Computed values

GGA-PBE predicts that rock-salt LiCl has a V/N of 17.0 Å³ per atom. As measured, it has a volume of 17.00 Å³/atom (diffraction). DFT-LDA predicts that ordered GaP0.2As0.8 in I-4, #82 has a unit-cell parameter a of 8.801 Å, a unit-cell parameter c of 5.567 Å, a theoretical density of 5.232 g/cm3 and a nearest-neighbor distance averaged over all atoms of 2.385 Å. GGA-PBEsol predicts that HfVO4 in I-4m2 (spins ferromagnetic) has a net magnetic moment μ of 0.16 Bohr magnetons per atom. MACE-MPA-0 (machine-learned potential) gives Ba2SnPbO6 in P4/mmm a V/N of 15.6 Å³ per atom. PET-OMat-S (machine-learned potential) predicts that Al2NP in P3m1, #156 (at 15 GPa) has a V/N of 13.6 Å³ per atom. GFN1-xTB (tight binding) gives ordered In0.25Ga0.75N in Pm-3m, #221 a speed of sound (longitudinal, polycrystalline) of 5.524 km s⁻¹, a S-wave velocity of the polycrystalline material of 3.149 km s⁻¹ and a θ_D^el of 457.7 K. GGA-PBE gives ordered Ga1.5Al0.5O3 in Cm, #8 (+1.6% uniaxial strain along [010], other dimensions held) (remark: doubtful) a reciprocal of the direction-averaged inverse hole effective mass of 3.876 m_0. MACE-MPA-0 (machine-learned potential) predicts that NiPd3Ge4 (nickel palladium germanide) in Pm, #6 has an arithmetic mean of the Voigt and Reuss shear moduli of 41.12 GPa, an E_VRH of 110.2 GPa, a ν_VRH of 0.340, a speed of sound (longitudinal, polycrystalline) of 4.395 km s⁻¹, a S-wave velocity of the polycrystalline material of 2.164 km s⁻¹ and a θ_D^el of 288.3 K.